Crystal & Symmetry & Case & Theory & Remark & Result & lab value \\
\hline
Zr3AgZn2 & P4mm & - & vdW-DF2 & - & volume 20.9 Å³/atom & - \\
Sr2TiSnO6 & C2/m & - & r2SCAN+D3(BJ)-ATM & without LO-TO splitting & top optical phonon 812 cm-1 & - \\
PdPtTe10 & P-1 & - & PET-OMat-S (machine-learned potential) & - & bulk modulus 37 GPa & - \\
LiZn2ScSe4 & I-42m & in the unit cell of LiZn2GaSe4 & MACE-MPA-0 (machine-learned potential) & without LO-TO splitting & top optical phonon 367 cm-1 & - \\
Ag4CuAl5 & P4/mmm & - & r2SCAN & - & density 6.620 g/cm³; mean distance to the nearest neighbour 2.767 Å; lattice constant a 2.856 Å; lattice constant c 19.37 Å; mean distance from the Ag site to its first shell of neighbours 2.946 Å & - \\
Cd2SiO4 & Pbam & - & OFR2 & - & volume 10.9 Å³/atom & - \\
WO3 & Pm-3m & biaxially strained by +3.6% in the (111) plane, cell otherwise fixed & HSE06 & - & computed band gap 1.56 eV & unstrained WO3 (P21/c): band gap = 2.8 eV (approximate) \\
CdSnP2 & I-42d & in the unit cell of ZnSnP2 & PBEsol & - & computed band gap 0.93 eV & unstrained CdSnP2 (chalcopyrite, I-42d): band gap = 1.17 eV \\
La2CdSi & Pmmm & - & HSE06 & without LO-TO splitting & top optical phonon 245 cm-1 & - \\
Ca2Sc2O5 & C2/m & - & MACE-MPA-0 (machine-learned potential) & - & volume 13.3 Å³/atom & - \\
Ti2Zr2BiSb & Cmcm & - & HSE06 & - & energy of formation -0.37 eV/atom & - \\
Ba4N2HCl & R-3m & - & r2SCAN & - & energy of formation -1.13 eV/atom & - \\
L12 FePd3 & Pm-3m & pressurized to 5 GPa & WC & - & computed band gap 0.00 eV & FePd3 (Pm-3m) at ambient pressure: band gap = 0 eV (a metal, no gap) \\
HgF2 & Pnma & +3% strain along [100], no Poisson relaxation & rVV10 & - & computed band gap 0.74 eV & - \\
MgAuSb & F-43m & - & PBEsol & - & Poisson's ratio (Hill average) 0.343; longitudinal speed of sound in a polycrystal 3.722 km/s; transverse speed of sound in a polycrystal 1.822 km/s; elastic Debye temperature 216.2 K & - \\
Ti3W & Immm & - & r2SCAN & - & density of states within about 0.2 eV of the Fermi level 1.246 states/eV per atom; mean Fermi velocity 2.760 10⁵ m/s; Drude plasma energy (mean over directions) 4.327 eV; resistivity times mean free path, ρλ (mean over directions) 8.914 10⁻¹⁶ Ω m² & - \\
ScCu2Sn3 & P6/mmm & - & r2SCAN+SOC & - & volume 21.6 Å³/atom & - \\
bcc V & - & uniaxial strain ∥ [111]: -1.5% & MEAM (force field) & - & energy relative to the unstrained cell 1.255 meV/atom; uniaxial stress, positive in tension -1.923 GPa & - \\
CdAl4Sb4S & R3m & - & r2SCAN & without LO-TO splitting & top optical phonon 437 cm-1 & - \\
BeCu2Cl4 & I-42m & pressurized to 16 GPa & HSE12s & - & computed smallest direct gap 5.004 eV & - \\
TaHfW3 & I4mm & - & HSE06 & - & density of states within about 0.2 eV of the Fermi level 0.774 states/eV per atom & - \\
LaSc2Ni & P4/mmm & - & r2SCAN & without LO-TO splitting & top optical phonon 235 cm-1 & - \\
Pd3Nb2O8 & P-1 & - & HSE06 & - & volume 13.7 Å³/atom & - \\
Ti2Ga & P-62m & - & HSE06 & - & energy of formation -0.31 eV/atom & Ti2Ga (P63/mmc): formation enthalpy = -117 kJ/mol (give or take 0.015, by high-temperature direct synthesis calorimetry) \\
In6NP4As & R3 & biaxially strained by +2% in the (0001) plane, cell otherwise fixed & HSE06 & - & computed smallest direct gap 0.330 eV & - \\
MnCoNiMg & F-43m & - & r2SCAN & - & computed band gap 0.00 eV & - \\
Sn2Pb3GeTe6 & P1 & - & WC & doubtful & mean electron mass 0.16 m_e & - \\
Au3SbSe4 & I-42m & - & r2SCAN & - & computed band gap 0.00 eV & - \\
CaMg2P2O8 & R-3 & - & r2SCAN & - & lowest optical phonon at the zone centre (negative if imaginary) -53.04 cm⁻¹; mean electronic relative permittivity 2.806; long-wavelength refractive index (mean over directions) 1.675; birefringence (extraordinary less ordinary index) -0.004 & - \\
Ba4BiAsO8 & Cmmm & +0.75% uniaxial strain along [100] & r2SCAN-L & - & energy relative to the unstrained cell 0.292 meV/atom; uniaxial stress, positive in tension 0.924 GPa & - \\
Al7As4Sb3 & R3m & - & PBEsol & - & volume 25.5 Å³/atom & - \\
Ga2Te5 & Cmc2_1 & - & rVV10 & doubtful & hole mass (harmonic mean over directions) 0.484 m_e & - \\